Simulation summary

* Be3Al2Si6O18 beryl: B3LYP volume 11.8 Å³ per atom; vs lab value: volume 11.64 Å³/atom (diffraction)
* AgBiP2S6 (P-1): r2SCAN (remark: it relaxed far from the starting structure) formation energy -0.34 eV per atom
* scheelite-type CaMoO4 (I41/a): AM05 lattice constant a 5.227 Å, lattice constant c 11.397 Å; vs lab value: a = 5.23, c = 11.44 Å
* alpha-Li2O: vdW-DF3-opt2 volume 8.1 Å³ per atom; vs lab value: volume 8.23 Å³/atom (diffraction)